Relaxed structures from a DFT study of Pd on Ti's site in BaTiO3 (P4mm)

They can include metastable forms and reference structures, such as a clean host or a free molecule. Learned potentials proposed many of the starting structures, and made any amorphous part.

A periodic cell (Ba12O36PdTi11, charge -2), relaxed in r2SCAN with forces of up to 0.17 eV/Å left:
60
Lattice="-3.972 -7.944 -4.1134 3.972 -7.944 4.1134 -7.944 3.972 4.1134" pbc="T T T"
Ti -5.932 -5.95 -2.143
O -1.987 -11.921 -2.015
O -3.951 -9.944 -2.024
O -1.978 -8.021 -2.042
O -5.957 -7.921 -2.012
O -7.952 -5.951 -2.002
Pd -1.982 -5.956 -2.043
O -4.04 -5.946 -2.011
Ba -3.952 -11.911 -0.005
Ba -3.941 -7.913 -0.024
Ba -0.034 -7.917 -0.025
Ba -3.926 -3.991 -0.004
Ba -0.048 -3.994 -0.017
Ba -7.975 -3.939 -0.023
O -1.978 -13.885 0.103
O -1.945 -9.929 0.095
O -9.932 -5.975 0.076
O -5.958 -5.91 0.099
O -5.948 -2.012 0.088
O -1.975 -1.984 0.121
O -2.025 -5.994 0.368
Ti -5.941 -9.929 1.991
O -3.944 -9.926 2
Ti -1.975 -9.926 1.97
O -5.959 -7.907 2.01
Ti -5.951 -5.957 1.961
Ti -9.925 -5.946 1.959
Ti -5.975 -1.996 1.954
O -1.99 -11.901 2.114
O 1.993 -11.841 2.098
O 0.003 -9.922 2.113
O 1.985 -7.933 2.115
O -7.938 -5.968 2.098
Ti -1.974 -5.968 2.118
O -5.956 -3.964 2.116
O -7.878 -1.984 2.077
O -3.982 -1.991 2.089
Ti -1.981 -1.993 2.052
O -5.953 -0.008 2.115
O -1.985 -7.988 2.192
O -4.017 -5.963 2.195
O 0.008 -5.964 2.176
O -1.98 -3.966 2.169
O -5.987 -9.932 3.772
Ba -7.924 -11.885 4.104
Ba -7.911 -7.977 4.093
Ba -4.018 -7.989 4.114
Ba 0.03 -7.964 4.127
Ba -3.982 -3.958 4.099
O -1.982 -1.959 4.062
Ba -3.963 -0.004 4.076
O -2.006 -6.011 4.242
O -5.984 -5.941 4.23
O -6.007 -1.985 4.213
Ti -5.964 -5.965 6.103
Ti -1.987 -5.966 6.098
O -1.985 -4.005 6.118
Ti -5.952 -1.982 6.07
O -4.018 -1.984 6.112
O -3.967 -5.944 6.231

A periodic cell (Ba12O36PdTi11, charge -2, atomic moments summing to 2 μB), relaxed in r2SCAN with forces of up to 0.21 eV/Å left:
60
Lattice="-3.972 -7.944 -4.1134 3.972 -7.944 4.1134 -7.944 3.972 4.1134" pbc="T T T"
Ti -5.973 -5.955 -2.147
Pd -1.99 -5.961 -2.053
O -1.987 -11.954 -1.995
O -1.987 -8.116 -2.02
O -5.986 -7.943 -2.005
O -7.984 -5.94 -1.991
O -4.142 -5.948 -1.995
O -5.95 -9.921 0.032
Ba -3.971 -7.946 -0.028
Ba -7.962 -3.955 -0.007
Ba -3.949 -3.98 -0.028
O -2.017 -13.892 0.098
O -1.968 -9.949 0.108
O -9.935 -6 0.072
O -5.98 -5.939 0.116
O -5.922 -1.994 0.073
O -1.979 -1.965 0.127
O -1.998 -5.97 0.193
Ti -5.946 -1.997 1.945
Ti -5.945 -9.93 2.05
Ti -1.985 -9.933 1.968
Ti -9.931 -5.98 1.955
Ti -5.953 -5.958 1.969
Ti -1.983 -5.968 2.02
Ti -1.986 -1.987 2.028
O -5.953 -11.925 2.065
O -2.018 -11.89 2.118
O 1.99 -11.746 2.103
O -3.96 -9.915 2.059
O -0.011 -9.891 2.092
O -1.996 -7.953 2.134
O -5.952 -7.928 2.071
O 1.988 -7.904 2.123
O -7.928 -5.997 2.11
O -3.985 -5.974 2.134
O -0.015 -5.964 2.118
O -5.925 -3.98 2.102
O -1.994 -3.987 2.122
O -7.781 -1.988 2.094
O -3.945 -1.998 2.105
O 0.002 -2.03 2.094
O -5.928 0.008 2.094
O -5.959 -9.93 3.944
Ba -7.936 -11.898 4.119
Ba -7.928 -7.966 4.112
Ba -3.991 -7.964 4.112
Ba 0.013 -7.949 4.101
Ba -7.963 -3.958 4.071
Ba -3.952 -3.959 4.098
Ba -0.01 -3.958 4.104
Ba -7.972 -0.008 4.078
Ba -3.952 -0.011 4.092
O -1.99 -5.975 4.21
O -5.965 -5.915 4.204
O -5.957 -1.984 4.222
Ti -1.987 -5.967 6.085
Ti -5.961 -5.937 6.085
Ti -5.95 -1.984 6.079
O -3.958 -5.917 6.219
O -3.99 -1.983 6.179

A periodic cell (Ba12O36PdTi11), relaxed in r2SCAN with forces of up to 0.24 eV/Å left:
60
Lattice="-3.972 -7.944 -4.1134 3.972 -7.944 4.1134 -7.944 3.972 4.1134" pbc="T T T"
Ti -6.003 -5.968 -2.156
O -1.987 -11.915 -2.009
O -3.978 -9.953 -2.02
O -5.971 -7.97 -2.003
O -1.99 -7.996 -2.016
O -7.929 -5.964 -2.019
O -4.015 -5.977 -2.013
Pd -1.996 -5.972 -2.03
O -1.99 -3.942 -2.02
Ba -3.988 -7.955 -0.026
Ba -7.975 -3.959 -0.015
Ba -3.983 -3.988 -0.032
O -2.006 -13.911 0.105
O -5.962 -9.939 0.121
O -1.99 -9.942 0.11
O -9.935 -5.982 0.1
O -5.97 -5.964 0.11
O -1.995 -5.963 0.079
O -5.947 -1.993 0.095
O -1.987 -1.989 0.1
Ti -5.952 -2.007 1.944
Ti -1.991 -1.997 1.937
Ti -2.02 -9.956 1.957
Ti -5.983 -9.937 1.958
Ti -9.95 -5.994 1.955
Ti -5.994 -5.971 1.954
Ti -2.026 -5.984 1.995
O -5.954 -11.929 2.098
O -1.991 -11.917 2.11
O -7.949 -9.939 2.095
O -3.965 -9.933 2.095
O 0.006 -9.924 2.093
O -5.959 -7.95 2.107
O 1.991 -7.955 2.102
O -1.982 -7.937 2.1
O -7.935 -5.977 2.103
O -3.959 -5.969 2.096
O 0.005 -5.964 2.09
O -5.953 -3.978 2.107
O -1.991 -3.98 2.1
O -7.908 -1.985 2.088
O -3.988 -1.998 2.09
O -5.95 0.007 2.099
Ba -7.937 -11.893 4.111
Ba -7.945 -7.983 4.107
Ba -4.003 -7.98 4.097
Ba -0.012 -7.95 4.087
Ba -7.971 -3.977 4.077
Ba -3.975 -3.975 4.076
Ba -0.015 -3.982 4.089
Ba -7.967 -0.017 4.077
Ba -3.976 -0.012 4.075
O -5.962 -9.942 4.193
O -1.991 -5.963 4.182
O -5.962 -5.947 4.215
O -5.961 -1.991 4.222
Ti -2.031 -5.972 6.061
Ti -5.998 -5.95 6.066
Ti -5.983 -2.001 6.065
O -3.953 -5.955 6.204

A periodic cell (Ba12O36PdTi11, charge -4), relaxed in r2SCAN with forces of up to 0.24 eV/Å left:
60
Lattice="-3.972 -7.944 -4.1134 3.972 -7.944 4.1134 -7.944 3.972 4.1134" pbc="T T T"
Ba -3.945 -7.89 -4.076
Ti -5.956 -5.895 -2.129
O -1.985 -11.964 -1.98
O -1.997 -8.151 -1.963
O -5.985 -7.96 -2.003
O -7.984 -5.964 -1.974
O -4.156 -6.007 -1.934
Ba -3.954 -11.888 0.001
Ba -7.912 -7.932 -0.011
Ba -3.928 -7.902 -0.03
Ba -3.914 -3.991 -0.018
Ba -0.048 -3.993 -0.035
Ba -7.96 -3.915 0.026
O -1.99 -13.881 0.088
O -1.953 -9.967 0.124
O -9.932 -5.992 0.05
O -5.985 -5.929 0.127
O -5.922 -2.011 0.066
O -1.978 -1.938 0.105
O -2.035 -6.035 0.324
Ti -5.91 -9.873 2.013
O -3.956 -9.926 2.049
Ti -1.955 -9.888 2.003
Ti -9.912 -5.961 1.964
Ti -5.926 -5.907 1.997
Pd -9.881 -1.875 1.959
Ti -5.93 -1.935 1.971
Ti -1.981 -1.941 2.043
O -2.011 -11.907 2.133
O -0.021 -9.885 2.111
O -5.946 -7.939 2.065
O 1.983 -7.881 2.131
O -7.936 -6.018 2.11
Ti -1.953 -5.921 2.101
O -5.914 -4.01 2.112
O -1.987 -3.994 2.143
O -7.741 -2.07 2.142
O 0.003 -2.054 2.079
O -3.935 -2.022 2.108
O -5.936 -0.015 2.104
O 1.972 -11.676 2.172
O -2.003 -7.993 2.19
O -4.007 -5.985 2.194
O -0.005 -5.959 2.156
O -6.004 -10.015 3.823
Ba -7.897 -7.962 4.134
Ba -3.997 -7.958 4.146
Ba 0.027 -7.929 4.126
Ba -7.979 -3.924 4.073
Ba -3.956 -3.94 4.111
O -1.971 -1.982 4.089
O -2.006 -6.015 4.231
O -5.98 -5.917 4.201
O -5.954 -1.973 4.218
Ti -5.937 -5.9 6.126
Ti -1.964 -5.907 6.13
O -1.967 -4.012 6.126
Ti -5.922 -1.961 6.102
O -3.995 -1.98 6.138
O -3.964 -5.906 6.235

A periodic cell (Ba12O36PdTi11, charge -3, atomic moments summing to 1 μB), relaxed in r2SCAN with forces of up to 0.23 eV/Å left:
60
Lattice="-3.972 -7.944 -4.1134 3.972 -7.944 4.1134 -7.944 3.972 4.1134" pbc="T T T"
Ti -5.952 -5.953 -2.147
O -1.991 -11.953 -2.001
O -1.98 -8.123 -2.023
O -5.98 -7.933 -2.016
O -7.985 -5.935 -1.982
O -4.146 -5.935 -1.968
Ba -3.964 -11.907 -0.005
Ba -3.943 -7.915 -0.041
Ba -3.924 -4.003 -0.029
Ba -0.049 -4.006 -0.045
Ba -7.975 -3.937 -0.003
O -2.001 -13.886 0.087
O -1.959 -9.949 0.105
O -5.987 -5.921 0.115
O -5.929 -2.011 0.066
O -1.978 -1.962 0.111
O -2.07 -6 0.335
Ti -5.924 -9.923 2.003
O -3.956 -9.914 2.028
Ti -1.97 -9.927 1.979
O -5.953 -7.922 2.03
Ti -9.922 -5.969 1.959
Ti -5.941 -5.958 1.976
Pd -9.901 -1.978 2.026
Ti -5.945 -2.001 1.952
Ti -1.979 -1.992 2.04
O -2.023 -11.887 2.114
O 1.996 -11.733 2.111
O -0.013 -9.893 2.1
O 1.983 -7.897 2.122
O -7.935 -6.002 2.106
Ti -1.958 -5.968 2.096
O -0.011 -5.965 2.146
O -5.928 -3.979 2.101
O -1.986 -3.975 2.147
O -7.761 -1.985 2.118
O -3.942 -1.997 2.096
O 0.005 -2.028 2.085
O -5.924 0.006 2.094
O -1.997 -7.98 2.181
O -4.021 -5.977 2.193
O -6.02 -9.945 3.806
Ba -7.917 -11.882 4.121
Ba -7.906 -7.978 4.114
Ba -4.011 -7.984 4.13
Ba 0.021 -7.955 4.119
Ba -3.962 -3.959 4.099
Ba -7.984 -3.936 4.062
O -1.983 -1.968 4.078
Ba -3.952 -0.009 4.083
O -2.015 -6.001 4.232
O -5.987 -5.914 4.205
O -5.97 -1.985 4.21
O -5.971 1.942 4.174
Ti -1.977 -5.964 6.104
Ti -5.955 -5.942 6.1
O -1.977 -3.993 6.131
Ti -5.932 -1.982 6.078
O -4.008 -1.981 6.127
O -3.963 -5.91 6.227

A periodic cell (Ba12O36PdTi11, charge -1, atomic moments summing to 1 μB), relaxed in r2SCAN with forces of up to 0.22 eV/Å left:
60
Lattice="-3.972 -7.944 -4.1134 3.972 -7.944 4.1134 -7.944 3.972 4.1134" pbc="T T T"
Ti -5.985 -5.965 -2.153
Pd -1.998 -5.97 -2.057
O -1.986 -11.923 -2.009
O -3.967 -9.955 -2.018
O -5.963 -7.955 -2.002
O -1.991 -8.019 -2.036
O -7.933 -5.965 -2.008
O -4.032 -5.972 -2.024
Ba -3.983 -7.95 -0.02
Ba -0.034 -7.942 -0.033
Ba -7.972 -3.957 -0.03
Ba -3.969 -3.99 -0.02
Ba -0.036 -3.991 -0.026
O -1.999 -13.907 0.102
O -5.959 -9.93 0.06
O -1.966 -9.939 0.098
O -9.936 -5.986 0.091
O -5.964 -5.941 0.1
O -5.945 -2.003 0.09
O -1.984 -1.993 0.122
O -1.994 -5.969 0.215
Ti -5.965 -2.007 1.946
Ti -5.994 -9.941 2.017
O -3.941 -9.932 2.05
Ti -2.022 -9.948 1.958
Ti -9.946 -5.978 1.956
Ti -5.983 -5.971 1.951
Ti -2.025 -5.986 2.038
Ti -1.994 -2.001 1.994
O -1.983 -11.913 2.109
O 1.983 -11.861 2.087
O 0.01 -9.922 2.1
O -1.98 -7.96 2.136
O -5.96 -7.921 2.062
O 1.989 -7.947 2.11
O -7.933 -5.973 2.096
O -3.977 -5.968 2.137
O 0.011 -5.967 2.128
O -5.955 -3.973 2.11
O -1.988 -3.975 2.138
O -7.899 -1.99 2.072
O -3.985 -1.998 2.098
O -5.954 -0.008 2.108
O -5.963 -9.94 3.929
Ba -7.946 -11.899 4.103
Ba -7.946 -7.981 4.097
Ba -4.008 -7.983 4.093
Ba -0.002 -7.959 4.106
Ba -3.98 -3.971 4.09
Ba -0.014 -3.976 4.106
Ba -3.97 -0.017 4.08
O -1.993 -5.989 4.213
O -5.974 -5.946 4.212
O -5.987 -1.993 4.217
Ti -5.999 -5.959 6.067
Ti -2.027 -5.975 6.076
Ti -5.992 -1.995 6.07
O -3.959 -5.958 6.216
O -1.986 -4.009 6.172
O -3.997 -1.995 6.163

A periodic cell (Ba26O78PdTi25, charge -2, atomic moments summing to 2 μB), relaxed in r2SCAN with forces of up to 0.15 eV/Å left:
130
Lattice="11.9159 3.972 0 0 11.9159 -4.1134 3.972 0 12.3402" pbc="T T T"
O 5.992 13.897 -4.033
Ti 1.977 9.923 -2.176
Ti 5.946 9.936 -2.162
Ti 9.924 9.931 -2.154
Ti 9.922 13.91 -2.164
O 1.988 7.908 -2.011
O 5.966 7.929 -2.006
O 3.997 9.892 -2.02
O 7.953 9.906 -2.007
O 11.912 9.913 -2.004
O 1.988 11.75 -2.018
O 5.992 11.887 -2.017
O 9.924 11.898 -2.009
O 7.979 13.884 -2
O 11.902 13.865 -2.018
O 1.986 1.981 -0.179
Ba 3.942 3.942 -0.01
Ba 7.937 3.97 -0.036
Ba 3.974 7.944 -0.033
Ba 7.936 7.946 -0.033
Ba 11.945 7.916 -0.011
Ba 3.966 11.929 -0.044
Ba 7.94 11.919 -0.025
Ba 11.912 11.916 -0.035
O 1.984 5.988 0.084
O 5.949 5.955 0.1
O 9.891 5.961 0.074
O 1.989 9.918 0.115
O 5.953 9.937 0.106
O 9.93 9.929 0.105
O 9.942 13.911 0.111
Ti 5.963 1.983 1.945
Ti 1.991 5.961 1.943
Ti 9.916 5.956 1.938
Ti 9.934 9.923 1.95
Pd 1.983 1.985 2.045
Ti 5.959 5.951 1.95
Ti 1.987 9.925 1.955
Ti 5.956 9.926 1.958
Ti 9.93 13.897 1.958
O 4.137 1.978 2.104
O 5.986 3.989 2.094
O 9.897 3.958 2.092
O 1.984 4.138 2.107
O 3.986 5.999 2.1
O 7.907 5.978 2.114
O 11.744 5.967 2.101
O 1.985 7.991 2.124
O 5.962 7.964 2.099
O 9.893 7.976 2.097
O 3.976 9.95 2.103
O 7.937 9.956 2.104
O 11.891 9.971 2.099
O 5.953 11.919 2.105
O 9.92 11.935 2.104
O 11.918 13.92 2.102
Ba 3.969 3.956 4.068
Ba 7.933 3.965 4.089
Ba 11.924 3.981 4.061
Ba 3.973 7.949 4.085
Ba 7.936 7.949 4.084
Ba 11.921 7.934 4.063
Ba 3.985 11.923 4.097
Ba 7.929 11.927 4.09
Ba 11.913 11.921 4.083
O 5.946 5.954 4.223
O 9.905 5.959 4.234
O 5.956 9.916 4.219
O 9.933 9.928 4.226
O 13.898 9.948 4.236
O 9.949 13.902 4.221
O 13.907 13.907 4.235
O 1.979 1.99 4.303
O 5.977 1.985 4.251
Ti 5.953 1.981 6.116
Ti 5.95 5.959 6.073
Ti 9.924 5.952 6.073
Ti 13.899 5.95 6.123
Ti 5.95 9.937 6.079
Ti 9.922 9.931 6.07
Ti 13.898 9.922 6.072
Ti 9.918 13.901 6.076
Ti 13.897 13.907 6.078
O 3.971 1.993 6.231
O 7.959 1.997 6.222
O 5.952 3.981 6.216
O 9.93 3.98 6.219
O 13.899 3.978 6.238
O 3.967 5.954 6.219
O 7.937 5.958 6.223
O 11.898 5.963 6.23
O 5.956 7.932 6.208
O 9.93 7.947 6.22
O 13.899 7.957 6.235
O 3.977 9.931 6.226
O 7.95 9.929 6.222
O 11.915 9.928 6.218
O 5.959 11.884 6.178
O 9.932 11.912 6.222
O 13.905 11.919 6.229
O 11.933 13.901 6.213
Ba 3.986 3.965 8.211
Ba 7.928 3.961 8.206
Ba 11.909 3.97 8.203
Ba 3.967 7.939 8.197
Ba 7.942 7.939 8.194
Ba 11.909 7.945 8.203
Ba 7.913 11.943 8.215
Ba 11.917 11.913 8.194
O 5.962 1.984 8.295
O 5.953 5.966 8.324
O 9.919 5.955 8.339
O 13.882 5.96 8.333
O 5.959 9.895 8.298
O 9.93 9.929 8.331
O 13.9 9.926 8.34
O 13.907 13.905 8.328
Ti 5.952 5.962 10.184
Ti 9.92 5.957 10.187
Ti 13.901 5.962 10.199
O 3.942 1.981 10.288
Ti 5.952 1.992 10.266
O 7.978 1.98 10.291
O 5.959 3.987 10.293
O 9.929 3.966 10.339
O 13.906 3.973 10.343
O 7.946 5.944 10.336
O 11.904 5.948 10.323
O 13.903 7.935 10.341
Ba 4 0.029 12.331

A periodic cell (Ba26O78PdTi25), relaxed in r2SCAN with forces of up to 0.11 eV/Å left:
130
Lattice="11.9159 3.972 0 0 11.9159 -4.1134 3.972 0 12.3402" pbc="T T T"
Ti 1.974 9.91 -2.156
Ti 5.945 9.927 -2.158
Ti 9.918 9.92 -2.155
Ti 9.924 13.901 -2.159
O 5.953 7.938 -2.002
O 1.976 7.953 -2.008
O 3.969 9.918 -2
O 7.94 9.92 -2.003
O 11.911 9.928 -2
O 1.973 11.877 -2.006
O 5.959 11.909 -2
O 9.916 11.912 -2.006
O 7.926 13.894 -2.006
O 11.901 13.89 -2
Ba 0.013 0.023 -0.005
Ba 3.938 3.942 -0.005
Ba 7.933 3.969 -0.03
Ba 3.966 7.938 -0.028
Ba 7.936 7.94 -0.03
Ba 11.927 7.913 -0.006
Ba 3.967 11.905 -0.03
Ba 7.939 11.906 -0.027
Ba 11.897 11.908 -0.027
O 1.974 1.984 0.105
O 5.962 1.981 0.11
O 1.977 5.971 0.11
O 5.952 5.955 0.118
O 9.906 5.955 0.107
O 1.976 9.923 0.12
O 5.949 9.929 0.122
O 9.92 9.923 0.117
O 9.917 13.9 0.12
Ti 5.961 1.979 1.954
Ti 1.97 5.967 1.956
Ti 5.936 5.951 1.956
Ti 9.899 5.953 1.955
Ti 1.975 9.928 1.959
Ti 5.948 9.924 1.962
Ti 9.917 9.921 1.956
Ti 9.917 13.895 1.961
Pd 1.975 1.983 2.095
O 4 1.98 2.107
O 1.977 4.007 2.107
O 5.961 3.976 2.113
O 9.908 3.963 2.113
O 3.972 5.966 2.112
O 7.948 5.961 2.108
O 11.868 5.957 2.107
O 1.978 7.935 2.109
O 5.955 7.944 2.111
O 9.912 7.948 2.115
O 3.962 9.927 2.112
O 7.935 9.935 2.113
O 11.906 9.939 2.113
O 5.945 11.918 2.115
O 9.919 11.918 2.112
O 11.914 13.899 2.11
Ba 3.968 3.974 4.086
Ba 7.933 3.969 4.09
Ba 11.899 3.966 4.084
Ba 3.966 7.944 4.092
Ba 7.929 7.945 4.091
Ba 11.899 7.946 4.086
Ba 3.967 11.906 4.093
Ba 7.932 11.91 4.094
Ba 11.903 11.914 4.091
O 1.977 1.982 4.212
O 5.951 1.981 4.234
O 5.951 5.954 4.234
O 9.916 5.955 4.235
O 5.948 9.925 4.236
O 9.92 9.927 4.236
O 13.894 9.93 4.231
O 9.922 13.898 4.232
O 13.895 13.899 4.23
Ti 5.948 1.98 6.07
Ti 5.943 5.957 6.075
Ti 9.91 5.953 6.076
Ti 13.89 5.956 6.106
Ti 5.943 9.928 6.081
Ti 9.912 9.931 6.078
Ti 13.887 9.929 6.07
Ti 9.917 13.897 6.077
Ti 13.893 13.905 6.075
O 3.958 1.983 6.22
O 7.934 1.985 6.228
O 5.947 3.966 6.227
O 9.924 3.97 6.226
O 13.894 3.976 6.217
O 3.963 5.952 6.223
O 7.936 5.953 6.227
O 11.917 5.954 6.218
O 5.948 7.937 6.225
O 9.922 7.939 6.226
O 13.894 7.933 6.217
O 3.965 9.928 6.23
O 7.936 9.927 6.229
O 11.912 9.925 6.224
O 5.948 11.912 6.222
O 9.922 11.914 6.226
O 13.895 11.913 6.224
O 11.913 13.9 6.221
Ba 3.966 3.973 8.204
Ba 7.933 3.968 8.208
Ba 11.9 3.964 8.202
Ba 3.96 7.939 8.201
Ba 7.935 7.94 8.203
Ba 11.899 7.943 8.202
Ba 7.909 11.937 8.224
Ba 11.906 11.909 8.2
O 5.949 5.957 8.347
O 9.92 5.952 8.345
O 13.891 5.954 8.318
O 5.947 9.914 8.338
O 9.921 9.927 8.343
O 13.894 9.921 8.343
O 13.891 13.901 8.343
O 5.946 1.981 8.358
Ti 5.944 1.978 10.194
Ti 5.944 5.945 10.189
Ti 9.913 5.95 10.188
Ti 13.889 5.954 10.184
O 3.959 1.983 10.324
O 7.938 1.983 10.33
O 5.948 3.972 10.332
O 9.919 3.969 10.34
O 13.896 3.974 10.331
O 7.934 5.956 10.341
O 11.911 5.952 10.325
O 13.896 7.935 10.331

A periodic cell (Ba26O78PdTi25, charge -4), relaxed in r2SCAN with forces of up to 0.10 eV/Å left:
130
Lattice="11.9159 3.972 0 0 11.9159 -4.1134 3.972 0 12.3402" pbc="T T T"
O 5.974 13.896 -4.045
Ti 1.983 9.937 -2.181
Ti 5.941 9.937 -2.154
Ti 9.926 13.909 -2.162
Ti 9.927 9.924 -2.144
O 1.979 7.92 -2.019
O 5.948 7.94 -2.008
O 3.983 9.906 -2.026
O 7.942 9.92 -2.006
O 11.908 9.925 -2.01
O 1.975 11.766 -2.014
O 5.979 11.888 -2.02
O 9.924 11.908 -2.006
O 7.976 13.888 -2.007
O 11.9 13.876 -2.029
O 1.977 1.964 -0.335
Ba 3.927 3.93 -0.021
Ba 7.93 3.967 -0.033
Ba 3.959 7.949 -0.034
Ba 7.926 7.948 -0.031
Ba 11.959 7.905 -0.021
Ba 7.93 11.931 -0.027
Ba 11.918 11.924 -0.036
Ba 3.939 11.961 -0.036
O 5.933 5.95 0.092
O 1.977 5.974 0.068
O 9.9 5.961 0.06
O 1.986 9.927 0.114
O 5.942 9.932 0.091
O 9.93 9.929 0.095
O 9.95 13.914 0.094
Ti 1.985 5.957 1.944
Ti 9.922 5.96 1.94
Ti 9.932 9.928 1.947
Pd 1.984 1.995 2.024
Ti 5.948 1.989 1.958
Ti 5.947 5.959 1.955
Ti 1.976 9.936 1.966
Ti 5.942 9.94 1.954
Ti 9.927 13.909 1.95
O 4.12 1.978 2.113
O 5.973 3.984 2.087
O 9.898 3.959 2.086
O 1.976 4.128 2.117
O 3.976 5.986 2.095
O 7.902 5.967 2.107
O 11.749 5.964 2.112
O 5.955 7.946 2.084
O 1.979 7.974 2.123
O 9.894 7.965 2.088
O 3.974 9.93 2.1
O 7.936 9.939 2.09
O 11.887 9.957 2.093
O 5.954 11.895 2.082
O 9.927 11.919 2.092
O 7.973 13.901 2.085
O 11.917 13.903 2.101
O 13.894 15.859 2.178
Ba 3.94 3.932 4.08
Ba 7.926 3.963 4.087
Ba 11.941 4.004 4.069
Ba 3.965 7.942 4.084
Ba 7.934 7.942 4.077
Ba 11.938 7.915 4.075
Ba 3.984 11.913 4.097
Ba 7.939 11.919 4.067
Ba 11.917 11.916 4.084
O 5.969 1.984 4.229
O 5.936 5.953 4.2
O 9.906 5.959 4.229
O 5.955 9.896 4.183
O 9.933 9.923 4.213
O 13.89 9.941 4.237
O 9.961 13.898 4.199
O 13.903 13.894 4.234
O 1.946 1.982 4.452
Ti 5.942 1.995 6.142
Ti 5.946 5.964 6.064
Ti 9.925 5.959 6.08
Ti 5.955 9.938 6.059
Ti 9.923 9.927 6.069
Ti 13.892 9.923 6.086
O 5.96 11.87 6.107
Ti 9.928 13.892 6.067
Ti 13.902 13.899 6.087
O 5.952 3.985 6.194
O 9.928 3.969 6.215
O 3.963 5.957 6.215
O 7.931 5.956 6.214
Ti 13.889 5.961 6.209
O 5.952 7.929 6.191
O 9.921 7.946 6.22
O 3.972 9.93 6.215
O 7.947 9.927 6.208
O 11.907 9.933 6.225
O 9.926 11.913 6.211
O 13.899 11.917 6.236
O 11.922 13.902 6.215
O 3.976 1.985 6.26
O 11.866 5.959 6.286
O 13.889 7.971 6.286
O 5.976 1.98 8.178
Ba 3.982 3.975 8.207
Ba 7.934 3.967 8.184
Ba 11.902 3.963 8.219
Ba 3.971 7.944 8.19
Ba 7.935 7.941 8.186
Ba 11.894 7.949 8.223
Ba 11.911 11.916 8.201
Ba 7.905 11.958 8.199
O 5.949 5.98 8.306
O 9.899 5.955 8.341
O 5.959 9.912 8.279
O 9.921 9.932 8.328
O 13.896 9.938 8.346
O 13.908 13.904 8.319
O 13.853 5.96 8.357
O 3.925 1.989 10.235
Ti 5.973 1.996 10.209
O 7.979 1.984 10.232
O 5.956 3.999 10.233
Ti 9.92 5.948 10.197
Ti 5.959 5.964 10.174
Ti 13.908 5.953 10.219
O 9.916 3.97 10.332
O 13.896 3.972 10.344
O 7.931 5.955 10.334
O 11.883 5.958 10.336
O 13.893 7.952 10.347
Ba 4.014 0.041 12.314

A periodic cell (Ba26O78PdTi25, charge -3, atomic moments summing to 1 μB), relaxed in r2SCAN:
130
Lattice="11.9159 3.972 0 0 11.9159 -4.1134 3.972 0 12.3402" pbc="T T T"
O 5.98 13.893 -4.037
Ti 1.97 9.932 -2.174
Ti 9.918 13.915 -2.155
Ti 5.934 9.942 -2.149
Ti 9.921 9.934 -2.138
O 1.984 7.902 -2.013
O 5.954 7.928 -2
O 3.993 9.892 -2.017
O 7.947 9.907 -1.998
O 11.908 9.911 -2.001
O 1.986 11.739 -2.009
O 5.987 11.883 -2.013
O 9.925 11.898 -1.997
O 7.989 13.884 -1.999
O 11.904 13.866 -2.018
O 1.984 1.969 -0.322
Ba 3.929 3.93 -0.011
Ba 7.929 3.965 -0.029
Ba 3.962 7.943 -0.029
Ba 7.928 7.946 -0.026
Ba 11.957 7.906 -0.012
Ba 7.927 11.928 -0.017
Ba 11.914 11.917 -0.032
Ba 3.941 11.956 -0.033
O 1.977 5.976 0.073
O 5.933 5.951 0.099
O 9.893 5.96 0.065
O 1.984 9.922 0.119
O 5.942 9.933 0.097
O 9.929 9.929 0.102
O 9.951 13.915 0.104
Ti 1.99 5.956 1.944
Ti 9.917 5.953 1.944
Ti 9.934 9.917 1.947
Pd 1.978 1.986 2.032
Ti 5.949 1.985 1.965
Ti 5.951 5.948 1.956
Ti 1.976 9.925 1.964
Ti 5.944 9.929 1.956
Ti 9.925 13.899 1.955
O 4.144 1.976 2.116
O 5.977 3.989 2.094
O 9.894 3.958 2.095
O 1.976 4.15 2.121
O 3.974 5.997 2.103
O 7.89 5.976 2.114
O 11.722 5.968 2.116
O 1.979 7.994 2.131
O 5.952 7.96 2.091
O 9.886 7.976 2.096
O 3.972 9.943 2.106
O 7.933 9.95 2.097
O 11.883 9.969 2.099
O 5.95 11.905 2.09
O 9.922 11.932 2.1
O 11.917 13.916 2.106
Ba 3.945 3.931 4.08
Ba 7.923 3.962 4.097
Ba 11.941 4.002 4.07
Ba 3.965 7.943 4.09
Ba 7.931 7.944 4.083
Ba 11.935 7.916 4.073
Ba 3.982 11.909 4.104
Ba 7.935 11.919 4.075
Ba 11.914 11.916 4.089
O 5.973 1.984 4.24
O 5.933 5.955 4.216
O 9.9 5.961 4.239
O 5.953 9.898 4.205
O 9.931 9.925 4.228
O 9.962 13.897 4.215
O 13.903 13.897 4.249
O 13.889 9.944 4.252
O 1.947 1.999 4.457
Ti 5.948 5.957 6.073
Ti 9.929 5.951 6.082
Ti 5.951 9.936 6.072
Ti 9.924 9.925 6.074
Ti 13.896 9.914 6.09
O 5.957 11.873 6.123
Ti 9.917 13.895 6.077
Ti 13.896 13.898 6.094
Ti 5.939 1.983 6.156
O 7.974 1.995 6.206
O 5.949 3.99 6.203
O 9.924 3.979 6.223
Ti 13.894 5.946 6.21
O 3.96 5.96 6.226
O 7.925 5.96 6.223
O 5.952 7.933 6.201
O 9.918 7.951 6.229
O 3.974 9.929 6.227
O 7.946 9.929 6.218
O 11.904 9.934 6.231
O 9.927 11.91 6.224
O 13.899 11.921 6.248
O 11.927 13.898 6.222
O 3.972 1.991 6.265
O 13.891 3.957 6.291
O 11.861 5.964 6.285
O 13.888 7.979 6.294
O 5.975 1.98 8.182
Ba 3.983 3.976 8.218
Ba 7.931 3.965 8.195
Ba 11.899 3.961 8.223
Ba 3.967 7.943 8.2
Ba 7.934 7.942 8.195
Ba 11.894 7.949 8.228
Ba 7.904 11.95 8.213
Ba 11.909 11.914 8.206
O 5.948 5.979 8.313
O 9.899 5.953 8.35
O 5.957 9.905 8.285
O 9.922 9.93 8.337
O 13.908 13.904 8.331
O 13.852 5.962 8.367
O 13.894 9.934 8.355
O 3.928 1.979 10.248
Ti 5.963 1.994 10.228
O 7.98 1.976 10.244
O 5.956 3.989 10.24
Ti 5.955 5.966 10.181
Ti 9.919 5.955 10.202
Ti 13.907 5.959 10.224
O 9.918 3.96 10.342
O 7.933 5.94 10.34
O 11.882 5.946 10.34
O 13.898 3.969 10.357
O 13.895 7.937 10.356
Ba 4.009 0.033 12.327
